First-principles data

ordered Ga$_{0.5}$Al$_{0.5}$N (C2/m), on the lattice of ScAlN2
functional: DFT (PBEsol)
theoretical band gap: 1.01 eV

Cr$_{4}$FeMgO$_{8}$ (Imm2), +0.75% uniaxial strain along [100]
functional: DFT (PBE)
largest spin moment on one atom: 3.431 μB
energy relative to the unstrained cell: 0.290 meV/atom
uniaxial stress, positive in tension: 1.440 GPa

FeB-type TiSi (Pnma)
functional: DFT-LDA
volume: 14.2 Å³ per atom

RuSnBa$_{2}$O$_{6}$ (Fm-3m)
functional: DFT (PBEsol)
magnetic moment: 0.22 μB per atom

Ba3Sr (P63/mmc)
functional: DFT (r2SCAN)
theoretical band gap: 0.00 eV

Nb$_{2}$KRbO$_{6}$ (P4/mmm)
functional: DFT (PBE)
electron effective mass: 0.37 electron masses

Zr$_{2}$HfSiO$_{8}$ (I-4)
functional: DFT-LDA
remark: doubtful: it includes the strain energy of another functional's geometry
formation energy: -3.79 eV per atom

brookite TiO2 (Pbca), +1.6% biaxial strain in the (010) plane
functional: PBE0
theoretical band gap: 4.62 eV
measured: unstrained TiO2 (brookite, Pbca): band gap = 3.0 eV

β-silicon nitride, +1.6% uniaxial strain along [0001]
functional: DFT (PBE)
mean transverse strain: -0.288 %

SnInAg$_{6}$ (P4/mmm), -3% biaxial strain in the (001) plane
functional: MACE-MPA-0 (machine-learned potential)
volume: 18.9 Å³ per atom

MoTiN (Imma)
functional: DFT (PBEsol)
longest distance from N to its first shell of neighbours: 2.128 Å

titanium orthosilicate (F-43m)
functional: DFT (PBE)
density: 1.851 g/cm³
mean distance to the nearest neighbour: 1.662 Å
lattice constant a: 7.948 Å
mean distance from the Ti site to its 4 nearest neighbours: 1.809 Å

TaMn2 (P63/mmc)
functional: DFT (PBE)
remark: doubtful: it includes the strain energy of another functional's geometry
formation energy: -0.24 eV per atom
measured: formation enthalpy = -43 kJ/mol (give or take 0.026, by direct synthesis calorimetry)

Ni$_{6}$FeMn (P4/mmm), -1% biaxial strain in the (001) plane
functional: MACE-MPA-0 (machine-learned potential)
energy relative to the unstrained cell: 2.041 meV/atom
mean in-plane stress, positive in tension: -2.956 GPa

ZnCd$_{5}$SSe$_{5}$ (Pm), +1.2% uniaxial strain along [010]
functional: SevenNet-l3i5 (machine-learned potential)
energy relative to the unstrained cell: 0.549 meV/atom
uniaxial stress, positive in tension: 0.510 GPa

Sr$_{2}$Cs$_{5}$As$_{3}$ (I4/mmm), -0.75% biaxial strain in the (100) plane
functional: DFT (PBE)
volume: 43.0 Å³ per atom

NiW (P4/mmm), +0.8% biaxial strain in the (001) plane
functional: LDA+SOC
density of states within about 0.2 eV of the Fermi level: 0.892 states/eV per atom
mean Fermi velocity: 4.003 10⁵ m/s

ZnMg$_{2}$O$_{3}$ (Immm), -2% biaxial strain in the (010) plane
functional: PET-MAD-S 1.6 (machine-learned potential)
volume: 9.2 Å³ per atom

TiV3Co4Si4 (Pm), -1.6% uniaxial strain along [100]
functional: revTPSS
density of states within about 0.4 eV of the Fermi level: 0.733 states/eV per atom

SbAl2NP2 (I-4m2)
functional: DFT (r2SCAN)
remark: doubtful: it includes the strain energy of another functional's geometry
formation energy: -0.29 eV per atom

Cd$_{2}$Na (Fd-3m)
functional: vdW-DF-cx
lowest optical phonon at the zone centre (negative if imaginary): 48.85 cm⁻¹

ScHO$_{2}$ (P6$_{3}$/mmc)
functional: MACE-MPA-0+D3(BJ) (machine-learned potential)
formation energy: -2.79 eV per atom
measured: ScHO2 (orthorhombic): formation enthalpy = -1093.3 kJ/mol (298 K)

ZnPbSSe (R3m)
functional: DFT (PBEsol)
theoretical smallest direct gap: 1.446 eV

BiCuTe$_{2}$ (R3m), at 1 GPa
functional: PET-MAD-S 1.6 (machine-learned potential)
volume: 32.3 Å³ per atom